Simulation summary

Crystal & Symmetry & Method & Result & lab value \\
\hline
ordered Mg₀.₂₅Zn₀.₇₅O & I4/mmm, No. 139 & TASK & calculated Eg 2.88 eV & Mg0.25Zn0.75O (alloy, wurtzite, P63mc): band gap 3.8 eV (film, 300 K, optical absorption) \\
Ru₂Ge & Immm, No. 71 & hybrid DFT (HSE06) & ΔEf 0.03 eV atom⁻¹ & - \\
Ti3C2 & P-3m1 & DFT-PBEsol & phonon-limited basal-plane resistivity at 300 K 25.59 μΩ-cm; ρph(300 K) along c 66.81 μΩ-cm; EPC constant λ 0.327; 300 K electron mean free path 6.162 nm & - \\
K₃HF₂ & P3̄m1, No. 164 & rev-vdW-DF2 & ΔEf -1.98 eV atom⁻¹ & - \\